Computed values

| Compound | Symmetry | System | experiment | Functional | Remark | Highest zone-center phonon frequency [cm-1] |
|---|---|---|---|---|---|---|
| FeB | Cmcm | -1.2% biaxial strain in the (001) plane | - | MACE-MPA-0 (machine-learned potential) | without LO-TO splitting | 706 |
| HfCuSn | No. 186 | uniaxially strained by +2% along [1-100] | - | MACE-MPA-0 (machine-learned potential) | without LO-TO splitting | 204 |
| Ba3As2P4N8O6 | No. 2 | uniaxially strained by +2.4% along [001] | - | PBEsol | without LO-TO splitting | 1155 |
| In3NAs2 | No. 156 | biaxially strained by +2% in the (10-10) plane | - | PET-MAD-S 1.6 (machine-learned potential) | without LO-TO splitting | 492 |
| Rh2CdIn | No. 123 | - | - | HSE03 | without LO-TO splitting | 193 |
| palladium diantimonide | No. 58 | +2.4% axial strain along [010] at fixed cross-section | - | r2SCAN | without LO-TO splitting | 185 |
| SrCoO6I | No. 149 | with the lattice vectors of SrRhO6I | - | PBEsol | without LO-TO splitting | 645 |
| hafnium silicate | No. 125 | - | HfSiO4 (I41/amd): highest zone-centre phonon = 1018 cm⁻¹ (Raman spectroscopy) | r2SCAN+D3(BJ)-ATM | without LO-TO splitting | 926 |
| hafnium trisulfide | No. 11 | [100], [010] shear strain component = +5.4% | unstrained HfS3 (ZrSe3 type, P21/m): highest zone-centre phonon = 525 cm⁻¹ (Bu mode, S-S pair stretch, infrared transmission) | HSE06+D3 | without LO-TO splitting | 554 |
| In3Al2P4Sb | No. 44 | +1.6% axial strain along [100] at fixed cross-section | - | r2SCAN | without LO-TO splitting | 402 |
| BaRuAs | No. 129 | - | - | MACE-MPA-0 (machine-learned potential) | without LO-TO splitting | 235 |
| LiScNiGe | F-43m | - | - | WC | without LO-TO splitting | 447 |
| VAlC2 | No. 156 | - | - | HSE06 | doubtful: it relaxed to a cell whose proportions differ from the given one's by over 8%; without LO-TO splitting | 779 |
| LaYMn2Os2P4 | C222 | - | - | MACE-MPA-0 (machine-learned potential) | without LO-TO splitting | 344 |
| vanadium ditelluride | No. 160 | - | - | r2SCAN+D3(BJ) | without LO-TO splitting | 296 |
| Nb2Ru | P-3m1 | - | - | MACE-MPA-0 (machine-learned potential) | without LO-TO splitting | 236 |